We ran HSE06 on Ge<sub>5</sub>C<sub>3</sub> in Amm2 (under an applied pressure of 5 GPa) and found that its computed energy gap is 0.0 eV.
When fcc Ru is calculated with optB86b-vdW, the V/N is 14 Å³/atom. Experimentally, Ru (P63/mmc) has a volume of 13.55 Å³/atom (diffraction).
We ran rev-vdW-DF2 on ordered TiS<sub>0.25</sub>Te<sub>1.75</sub> in P3m1 (with the lattice vectors of Mo<sub>4</sub>STe<sub>7</sub>) and found that its computed energy gap is 0.0 eV.
We ran HSE06@PBE on Ca2SnO4 in Pbam (on the lattice of Ca2PbO4) and found that its computed minimum direct band gap is 4.116 eV. In the lab, unstrained Ca2SnO4 (Pbam) shows a band gap of 5.05 eV.
We ran LDA on α-LiAlO<sub>2</sub> (+1.2% equibiaxial strain in (0001)) and found that its average ε<sub>∞</sub> is 3.135, its isotropically averaged refractive index n(λ → ∞) is 1.770 and its extraordinary minus ordinary refractive index is -0.065. As measured, unstrained LiAlO2 (phase not stated) has a refractive index of 1.624 (at 589 nm, in the basal plane).
We ran MACE-MPA-0 (machine-learned potential) on Hf3Nb2C5 in R-3m and found that its V/N is 12 Å³/atom.
When ordered Hg<sub>0.2</sub>Zn<sub>0.8</sub>S in I-4m2 is calculated with B3LYP, the computed minimum direct band gap is 2.527 eV.
When ordered Ba<sub>0.5</sub>Sr<sub>0.5</sub>F<sub>2</sub> in P4/nmm (under biaxial strain of +1% in the (001) plane, other dimensions fixed) is calculated with SevenNet-0 (machine-learned potential), the energy difference ΔE with respect to the unstrained lattice is 1.710 meV atom⁻¹ and the mean biaxial stress (tension positive) is 1.430 GPa.
We ran PET-OMat-S (machine-learned potential) on Pt<sub>2</sub>Ni<sub>2</sub>GeSi<sub>3</sub> in Pm (uniaxial strain ∥ [100]: -1%) and found that its energy difference ΔE with respect to the unstrained lattice is 0.599 meV atom⁻¹ and its σ<sub>uniaxial</sub> (tensile > 0) is -1.311 GPa.
We ran PBE+D3(BJ) on Bi<sub>3</sub>SbTe<sub>6</sub> in Cm (+2% equibiaxial strain in (100)) and found that its first-shell Bi bond distance (max.) is 3.256 Å and its lattice strain perpendicular to the (100) planes is -2.209 %.
We ran PBE on wurtzite MgO and found that its E<sub>form</sub> is -2.6 eV atom⁻¹. Experiment gives MgO (Fm-3m) a formation enthalpy of -601.7 kJ/mol, or -3.118 eV/atom (298 K, Kubaschewski thermochemical tables).
We ran HSE06@PBE on lithium gallium fluoride (LiGaF<sub>4</sub>) in P-43m and found that its computed minimum direct band gap is 7.963 eV.
We ran PET-MAD-S 1.6 (machine-learned potential) on MgTa2O6 in P42/mnm (+3.6% uniaxial strain along [001], other dimensions held) and found that its energy difference ΔE with respect to the unstrained lattice is 16.44 meV atom⁻¹ and its σ<sub>uniaxial</sub> (tensile > 0) is 12.53 GPa.
We ran PBE on copper selenide (Cu<sub>2</sub>Se) in Fm-3m (with the lattice vectors of Cu<sub>2</sub>S) and found that its mean nearest-neighbour distance is 2.424 Å and its ⟨d<sub>NN</sub>⟩ (Se site, 8-fold coordination) is 2.424 Å.
We ran HSEsol on a sheet of In2TeSe (+2.25% biaxial strain in its plane) (remark: doubtful: the step to a band edge, which was taken from another method's bands, may not hold here) and found that its computed energy gap is 1.6 eV.
We ran SevenNet-0+D3(BJ) (machine-learned potential) on CdHgSTe in P3m1 (uniaxial strain ∥ [0001]: -0.5%) and found that its energy difference ΔE with respect to the unstrained lattice is 0.080 meV atom⁻¹ and its σ<sub>uniaxial</sub> (tensile > 0) is -0.174 GPa.
We ran r²SCAN on Si5GeP8 in Pm and found that its V/N is 20 Å³/atom.
We ran PBE+D3(BJ) on Cd<sub>3</sub>SSe<sub>2</sub> in Cc and found that its V/N is 28 Å³/atom.
We ran WC on TiGe2O6 in C2 (+2.25% biaxial strain in the (001) plane) and found that its energy difference ΔE with respect to the unstrained lattice is 2.131 meV atom⁻¹ and its mean biaxial stress (tension positive) is 1.022 GPa.
When Al<sub>2</sub>Ga<sub>2</sub>SbAs<sub>3</sub> in Pm is calculated with PET-OMAD-S (machine-learned potential), the softest optical mode frequency at q = 0 (negative if unstable) is 60.47 cm-1.
We ran r²SCAN on MgZn3O4 in P3m1 (-1.6% biaxial strain in the (0001) plane) and found that its lattice strain perpendicular to the (0001) planes is 1.588 %.
When NbPBr in P-6m2 is calculated with PBE+D3(BJ), the V/N is 19 Å³/atom.
We ran Stillinger-Weber (force field) on sphalerite ZnTe (+2.4% equibiaxial strain in (001)) and found that its V/N is 29 Å³/atom. In the lab, unstrained ZnTe (F-43m) shows a volume of 28.08 Å³/atom (diffraction).
We ran PBEsol+SOC on rocksalt CrN in Fm-3m (remark: not the ground state) and found that its magnetization M is 0.9 μ_B/atom.
When a two-dimensional structure of CaH<sub>4</sub>ZnO<sub>4</sub> is calculated with GLLB-SC, the electron effective mass is 0.59 mₑ.
We ran LDA on gamma-AgI and found that its computed energy gap is 1.1 eV. As measured, it has a band gap of 2.8 eV (zincblende).
When InBPSb in R3m (under an applied pressure of 3 GPa) is calculated with PBEsol, the C13 is 47.67 GPa, the C33 is 206.3 GPa, the C44 is 36.13 GPa, the Poisson's ratio from the Hill-averaged bulk and shear moduli is 0.277, the longitudinal wave speed c<sub>L</sub> in a polycrystal is 5.250 km s⁻¹ and the transverse acoustic velocity v<sub>T</sub> in polycrystalline form is 2.915 km s⁻¹.
We ran LDA on K2SiF6 in Fm-3m (-0.5% biaxial strain in the (111) plane) and found that its softest optical mode frequency at q = 0 (negative if unstable) is 80.74 cm-1, its average ε<sub>∞</sub> is 2.027, its isotropically averaged refractive index n(λ → ∞) is 1.424 and its extraordinary minus ordinary refractive index is 0.000. In experiments on unstrained K2SiF6 (I1_1 type, Fm-3m), the refractive index is 1.3391 (at 589 nm).
When yttrium nickel boride (YNi<sub>4</sub>B) in P6/mmm is calculated with r²SCAN, the density of states N(E) averaged over approximately E<sub>F</sub> ± 0.4 eV is 0.527 states/eV per atom.
When vanadium molybdenum nitride (VMoN<sub>2</sub>) in R-3m is calculated with PBEsol, the calculated density is 7.909 g/cm3, the mean nearest-neighbour distance is 2.069 Å, the length of lattice vector a is 2.914 Å, the lattice parameter c is 14.99 Å and the ⟨d<sub>NN</sub>⟩ (V site, 6-fold coordination) is 2.041 Å.
When ordered Sn<sub>1.5</sub>Ge<sub>0.5</sub>C in Cm is calculated with r²SCAN, the calculated density is 6.346 g/cm3, the mean nearest-neighbour distance is 2.276 Å, the length of lattice vector a is 13.98 Å, the unit-cell edge length b is 3.790 Å, the lattice parameter c is 9.298 Å and the lattice parameter β (conventional cell) is 105.9 °.
We ran PBE on Cr3Si-type Nb<sub>3</sub>Al (remark: doubtful: the average over energy may be far from the value at the Fermi level itself, and can even change the other way) and found that its density of states N(E) averaged over approximately E<sub>F</sub> ± 0.2 eV is 1.573 states/eV per atom.